First-principles data

Q: What does LDA give for Mg6Zn2Te7Se (Imm2)?
A: The conduction-band effective mass is 0.26 m_0.

Q: What does GGA-PBEsol give for L12 Ni3Fe?
A: The c44 is 145.4 GPa and the maximum site-projected spin moment is 2.828 μ_B.
Experimentally, it has a C44 of 124 GPa (298 K) and an ordered moment of 2.97 μB (for Fe, neutron diffraction).

Task: estimate the PBE+U result for MnSe (I-4m2).
Answer: Debye temperature ΘD from the average sound velocity 203.2 K
As measured, MnSe (cubic, Fm-3m) has a Debye temperature of 360 K.

Q: What does B3LYP give for cubic SrF2 (Fm-3m)?
A: The computed bandgap is 9.35 eV.

Task: estimate the WC result for WVGeSi3 (Cm).
Answer: density of electronic states g(E) within roughly 0.2 eV on either side of the Fermi level 0.335 states/eV per atom

Q: What does LDA give for Pb3HfNb2O9 (Cmmm)?
A: The ρ_calc is 9.533 g cm⁻³, the average nearest-neighbor distance is 2.167 Å, the lattice constant a is 5.722 Å, the unit-cell edge length b is 17.06 Å, the unit-cell parameter c is 4.032 Å and the Nb-site bond length averaged over the 6 nearest neighbours is 2.006 Å.

Task: estimate the PBEsol+D3(BJ) result for GaAl3PAs3 (Pm) (in the InAl3PAs3 lattice).
Answer: computed bandgap 1.07 eV

Task: estimate the r²SCAN result for KFeV2O6 (P4mm).
Answer: maximum site-projected spin moment 3.940 μ_B